Q: What does mBJ give for orthorhombic indium antimonate (InSbO₄) (Cmcm) (fixed InAsO₄ cell)?
A: The theoretical Eg is 3.2 eV.

Q: What does HSE06+D3(BJ) give for hexagonal SbSeCl (P6₃mc)?
A: The mean atomic volume is 27 Å³/atom.

Q: What does r2SCAN+D3(BJ)-ATM give for orthorhombic yttrium molybdenum oxide (YMoO₃) (Pnma) ([001] axis strained uniaxially by +1.2%) (remark: not the ground state)?
A: The theoretical Eg is 0.6 eV.

Task: estimate the vdW-DF2 result for Ta5Si (R-3m).
Answer: electronic density of states near the Fermi level (within about 0.2 eV) 0.832 states/eV per atom

Task: estimate the PET-OMAD-S (machine-learned potential) result for orthorhombic zirconium palladium bismuth arsenide (Zr₃Pd₄Bi₃As) (I222).
Answer: VRH shear modulus G 32.82 GPa, Young's modulus (Voigt–Reuss–Hill average) 88.72 GPa, highest Γ-point phonon frequency of the simulation cell 209.6 cm^-1, energy of mixing ΔE_mix (reference states: Zr₃Pd₄As₄ and Zr₃Pd₄Bi₄, both in space group I-42m) 26.70 meV atom⁻¹, νH 0.351 and vL (polycrystal) 3.928 km/s

Q: What does MN15-L give for monoclinic strontium hafnium oxide (SrHfO₃) (C2/m)?
A: The theoretical Eg^dir is 3.900 eV.
When SrHfO3 (Pnma) is measured, the band gap is 6.1 eV (film, spectroscopic ellipsometry).

Q: What does r2SCAN+D3(BJ) give for monoclinic zirconium titanium telluride (ZrTiTe₄) (P2/m)?
A: The shortest Ti nearest-neighbour distance is 2.786 angstrom and the distance from Ti to its farthest first-shell neighbor is 2.798 angstrom.

Q: What does WC give for monoclinic indium niobium vanadium oxide (In₂NbVO₈) (P2)?
A: The E_form is -2.2 eV atom⁻¹.

Task: estimate the DFT-r2SCAN result for tetragonal tungsten zirconium tantalum germanide (WZrTa₂Ge₂) (I4mm) (remark: without LO-TO splitting).
Answer: maximum zone-center phonon frequency (no LO-TO splitting) 280 cm^-1

Q: What does DFT-r2SCAN give for trigonal Pb₂GeSe₂Te (P3m1) (remark: without LO-TO splitting)?
A: The maximum zone-center phonon frequency (no LO-TO splitting) is 166 cm^-1.

Q: What does DFT-HSE06 give for triclinic Si₄SnGe₃ (P1)?
A: The average distance from Sn to its 4 nearest neighbors is 2.586 angstrom.

Q: What does DFT-HSE06 give for hexagonal intermetallic BaAgBi (P6₃/mmc)?
A: The theoretical Eg is 0.0 eV.